First-principles data

- Nb3HfCN3 [#99]: DFT (PBEsol) bulk modulus 311 GPa
- HfSiGe2O8 [Cmmm]: HSE06 hybrid DFT theoretical band gap 4.29 eV
- YZnGa [#186], at 12 GPa: r2SCAN meta-GGA lowest optical phonon at the zone centre (negative if imaginary) 136.6 cm⁻¹
- ZrGa2Ge [P4/mmm]: DFT-LDA volume 16.7 Å³ per atom
- PdAu5 [#65]: DFT (PBEsol) volume 16.5 Å³ per atom
- wurtzite aluminum arsenide, uniaxial strain ε = -2.4% along [0001]: AM05 energy relative to the unstrained cell 5.536 meV/atom, uniaxial stress, positive in tension -3.172 GPa
- Ca6STeSe4 [#12]: DFT (PBEsol) static dielectric constant 12.5
- La6InAgZn4 [#139], uniaxial strain ε = -2.4% along [001]: HSE06 hybrid DFT theoretical band gap 0.00 eV
- antiperovskite tetracobalt nitride, +0.8% (001) biaxial strain: rVV10 net magnetic moment 1.26 μB per atom
- MgCr2O5 [Cmcm]: r²SCAN+rVV10 density of states within about 0.4 eV of the Fermi level 0.265 states/eV per atom, spin polarisation near the Fermi level 100 %, largest spin moment on one atom 1.685 μB
- zinc telluride (ZnTe), uniaxial strain ε = +1.6% along [111]: bond-order (force field) volume 27.6 Å³ per atom [expt.: unstrained ZnTe (F-43m): volume 28.22 Å³/atom (diffraction)]
- HfPt4Se9Te [#156], +2.4% (0001) biaxial strain: r²SCAN+D3(BJ) (remark: without LO-TO splitting) highest zone-center phonon frequency 227 cm⁻¹
- La2ScSnN [#123]: r2SCAN meta-GGA volume 24.1 Å³ per atom
- HfZrCGe [#187]: r2SCAN meta-GGA density of states within about 0.2 eV of the Fermi level 0.347 states/eV per atom
- Li2CdGeSe4 [#121]: r2SCAN meta-GGA density 4.728 g/cm³, mean distance to the nearest neighbour 2.576 Å, lattice constant a 7.340 Å, lattice constant c 6.712 Å, mean distance from the Li site to its 14 nearest neighbours 3.343 Å [expt.: Li2CdGeSe4 (orthorhombic): density 4.357 g/cm³ (X-ray density)]
- HfNi6Al [P4/mmm]: DFT (PBEsol) bulk modulus 203 GPa
- YVO4 [I41/amd], +1.5% shear strain between [001] and [100]: DFT (PBEsol) theoretical smallest direct gap 2.926 eV [expt.: unstrained YVO4 (zircon, I41/amd): band gap 3.8 eV (single crystal, optical absorption and reflectance)]
- Ba4Ir2Pt2C3N [#69]: DFT (PBEsol) (remark: without LO-TO splitting) highest zone-center phonon frequency 881 cm⁻¹
- Ti3Mo2Zn [#65]: SG4 (remark: doubtful: it includes the strain energy of another functional's geometry) formation energy -0.15 eV per atom
- rock-salt strontium oxide, uniaxial strain ε = +1% along [110]: DFT-LDA volume 16.5 Å³ per atom [expt.: unstrained SrO (Fm-3m): volume 17.01 Å³/atom (diffraction)]
- Sn4GeSe5 [R-3m]: DFT (PBEsol) formation energy -0.40 eV per atom
- Ga4B2PSb5 [#156]: DFT (PBEsol) volume 23.3 Å³ per atom
- Ra2AsI [R-3m], -3% uniaxial strain along [11-20], other dimensions held: DFT (PBEsol) (remark: doubtful) mean electronic relative permittivity 6.491, long-wavelength refractive index (mean over directions) 2.548
- CaAlAsO [#186]: r2SCAN meta-GGA (remark: without LO-TO splitting) highest zone-center phonon frequency 796 cm⁻¹